First-principles data

At the M06-HF level, Pb2ZrO4 [I4/mmm, #139] (pressure: 12 GPa) shows a theoretical direct band gap of 8.958 eV.
At the PET-OMAD-S (machine-learned potential) level, Nb2SiC [P63/mmc, #194] (remark: without LO-TO splitting) shows a highest optical phonon frequency at Γ of 612 1/cm.
According to PBEsol+DMFT, VMoP2 [P63/mmc, #194] has a largest local d moment surviving at long times in the paramagnet of 0.258 μB, a largest instantaneous d-shell moment m_inst of 1.869 μB and a quasiparticle mass renormalization of 1.243.
At the r²SCAN+D4 level, Ga6TeSe2S3 [P3m1, #156] shows a theoretical direct band gap of 0.443 eV.
According to PBEsol, Pb2Mg4SSe5 [P3m1] has a formation energy from the elements of -0.91 eV per atom.
According to PBEsol, Pd2AuCuSn4 [P-31m, #162] has an average DOS within approximately ±0.4 eV of the Fermi level of 0.377 states/eV per atom, an ω_max(Γ) of the simulation cell of 221.4 1/cm and an E − E(P-3m1 ordering) of 9.985 meV atom⁻¹.
According to PBEsol, Mg2Sc6O [Fm-3m] (-3.6% biaxial strain in the (001) plane, other dimensions held) has an average DOS within approximately ±0.2 eV of the Fermi level of 1.062 states/eV per atom, a ΔE vs. the undeformed cell of 28.37 meV atom⁻¹ and a half-trace of the in-plane stress tensor (compression negative) of -6.483 GPa.
According to DD-r²SCANH, C6H6N2O2Te [P-1, #2] (biaxially strained by -2% in the (001) plane) has a theoretical energy gap of 4.09 eV.
According to TASK, lanthanum chromate(V) [I41/a, #88] (without spin polarization) has an average DOS within approximately ±0.4 eV of the Fermi level of 0.783 states/eV per atom.
According to r2SCAN, Y2Fe17 [R-3m, #166] has a theoretical energy gap of 0.00 eV.
At the HSE06+D3(BJ) level, HfTiTe4 [P2/m, #10] shows an average DOS within approximately ±0.2 eV of the Fermi level of 0.199 states/eV per atom.
At the PBEsol level, Y3Tl [Pm-3m, #221] (remark: without LO-TO splitting) shows a highest optical phonon frequency at Γ of 173 1/cm.
According to PBEsol, InGa4P2N2Sb [Cm, #8] (pressure: 2.5 GPa) has a theoretical energy gap of 0.00 eV.
According to HSE06, Ge2H2Cl4 [P21/c, #14] has an average electron effective mass of 1.94 mₑ.
At the HSE06+D3(BJ) level, WMoAs2Br2 [P3m1, #156] (biaxially strained by +2% in the (0001) plane) shows a theoretical energy gap of 1.03 eV.
According to PBEsol, InGa2Al3As6 [P3m1] (-1.6% uniaxial strain along [11-20]) has a mean atomic volume of 23.6 A^3/atom.
According to LDA, barium pyroarsenate [C2/m, #12] has a theoretical direct band gap of 3.631 eV.
According to r²SCAN+rVV10, pyrochlore lead metastannate has a mean atomic volume of 14.9 A^3/atom. When PbSnO3 (Fd-3m) is measured, the volume is 15.39 Å³/atom (diffraction).
According to r2SCAN, CdC2N2S2 [C2/c, #15] has a mean atomic volume of 19.0 A^3/atom.
According to r2SCAN, BaPb2Te3 [P-3m1] has a hole effective mass (harmonic mean over directions) of 0.324 mₑ, a modulus of rigidity (Hill average) of 21.60 GPa, a Young's modulus E in the Hill approximation of 54.47 GPa, an elastic tensor component C11 of 64.49 GPa and an elastic tensor component C12 of 18.35 GPa.
At the PET-OMat-S (machine-learned potential) level, TiNi6Al [Pmm2] shows a compression modulus of 182 GPa.
According to SCC-DFTB+LJ (tight binding), C24H12 [P21/c] (at 1 GPa) has a theoretical direct band gap of 2.736 eV. As measured, C24H12 (P21/c) has an optical gap of 2.8 eV (film, 100 nm, electron energy-loss spectroscopy).
At the MACE-MPA-0 (machine-learned potential) level, GeSnO3 [Pm-3m] shows a mean atomic volume of 13.2 A^3/atom.
According to r²SCAN+SOC, Sc4IrCu2Zn [R-3m] has an average DOS within approximately ±0.2 eV of the Fermi level of 0.628 states/eV per atom.